Calculated properties

Formula & Symmetry & Method & Calculated bandgap [eV] & experimental value \\
\hline
O5SrTi2 & Pmmn & an optimally tuned hybrid with spin-orbit coupling & 5.7 & - \\
BaNi2GeP & Pnma & DFT-HSE06 & 0.0 & - \\
PbSc2 & P6_3/mmc & DFT-r2SCAN & 0.0 & - \\
Bi2O2Se & I4/mmm & an optimally tuned hybrid with spin-orbit coupling & 1.0 & - \\
AcMg3P3 & P6_3/mmc & DFT-HSE06 & 1.5 & - \\
Sc2Ni3Sn2 & P-4m2 & DFT-PBE & 0.0 & - \\
Bi3LuO4Se2 & Cm & HSE06+D3 & 1.3 & - \\
OsTe2 & Pnnm & DFT-HSE06 & 1.1 & - \\
Zr2Fe3Ni9P7 & P-6 & DFT-PBEsol & 0.0 & - \\
wolframite InNbO4 & - & DFT-r2SCAN & 3.8 & - \\
β-GaNaO2 & - & r²SCANh & 4.5 & - \\
Bi2ClLaO4 & P4/mmm & HSE06+D3 & 2.1 & Bi2ClLaO4 (P21/c): band gap 2.79 eV (powder, optical absorption edge) \\